- orthorhombic ZnAs: HSE06 computed band gap 0.90 eV [experiment: band gap 0.9 eV (diffuse reflectance)]
- BaSnSeS$_{2}$ [#62]: HSE06+D3 formation energy -1.35 eV/atom
- CaC$_{6}$ [#191]: r2SCAN phonon-limited resistivity at 300 K along the best direction in r2SCAN 17.91 μΩ cm, ratio of the highest to the lowest resistivity by direction in r2SCAN 5.03, phonon-limited resistivity at 77 K by Ziman's formula in r2SCAN 3.59 μΩ cm, rise of the phonon-limited resistivity with temperature at 300 K in r2SCAN 0.421 % per K, Drude lifetime of the electrons at 300 K in r2SCAN 5.3 fs, plasma energy in r2SCAN 6.13 eV
- Mn$_{2}$HF$_{3}$ [#10]: r2SCAN+U largest atomic moment 4.25 μB, magnetisation 0.00 T, lead of parallel spins over the best other order -35 meV per magnetic atom
- ordered Sn$_{0.5}$Si$_{0.5}$O$_{2}$ [#63], wavelength: 248, thickness: 2000, diameter: 80, bias: 5, gap: HSE06, bands: semilocal: HSE06, with r2SCAN's spin-orbit correction computed band gap in the photodiode 3.69 eV
- CoMn$_{4}$N$_{5}$ [#87]: r2SCAN density 6.53 g/cm³, energy above competing phases 36 meV/atom, cohesive energy 4.59 eV/atom, states at Fermi level 0.19 per eV per atom
- RbNbS$_{2}$ [#187], start: r²SCAN, carriers: holes: G₀W₀@r2SCAN, with spin-orbit coupling where it matters, averaged at 300 K, over all directions mean hole mass by G0W0 0.64 mₑ
- NdCrOSe$_{2}$ [#12], (20$\bar{1}$) facet: r2SCAN (remark: perhaps lowered by a distortion) surface energy 1.21 J/m2